{"formula": "tetragonal InLaOSe2", "sg": "#129", "xc": "r2SCAN", "E above hull [meV per atom]": 0.0, "cohesive energy (E_coh) [eV atom⁻¹]": 4.89, "D_calc [g cm⁻³]": 6.16}
{"formula": "V4Mn3Fe", "sg": "Pmmm", "xc": "r2SCAN", "cell volume per atom [Å³/atom]": 13.3}
{"formula": "tetragonal Ga4Ir5W", "sg": "#123", "xc": "r2SCAN", "V_zz(W) [×10²¹ V/m²]": 7.45, "η of the EFG at W": 0.00}
{"formula": "orthorhombic Ni2Hf2Si3", "sg": "#63", "xc": "r2SCAN", "stiffness matrix element C11 [GPa]": 285, "stiffness matrix element C12 [GPa]": 103, "stiffness matrix element C13 [GPa]": 138, "stiffness matrix element C22 [GPa]": 347, "stiffness matrix element C23 [GPa]": 107, "stiffness matrix element C33 [GPa]": 294}
{"formula": "Bi2CuTiS5", "sg": "Cmc21", "xc": "HSE06", "theoretical energy band gap [eV]": 0.00}
{"formula": "tetragonal ScLaO3", "sg": "#140", "xc": "HSE06", "theoretical energy band gap [eV]": 4.69, "observed": "ScLaO3 (Pnma): band gap = 6.0 eV (onset of optical conductivity)"}
{"formula": "orthorhombic AlAu6Mg5", "sg": "#71", "xc": "r2SCAN", "ω_p [eV]": 7.57, "square root of the mean-square Fermi velocity [×10⁵ m/s]": 12.1, "bulk resistivity × electron mean free path [×10⁻¹⁶ Ω m²]": 10.7, "ω_p,min [eV]": 7.07, "largest intraband plasma frequency [eV]": 7.98, "ρλ along the most favorable axis [×10⁻¹⁶ Ω m²]": 9.84}
{"formula": "BaYBO4", "sg": "P21/m", "xc": "r2SCAN + SOC", "spin splitting of the valence band [meV]": 0.00, "valence-band spin-splitting constant [eV Å]": 0.00, "CB spin splitting [meV]": 0.00, "spin-splitting coefficient α_CB [eV Å]": 0.00}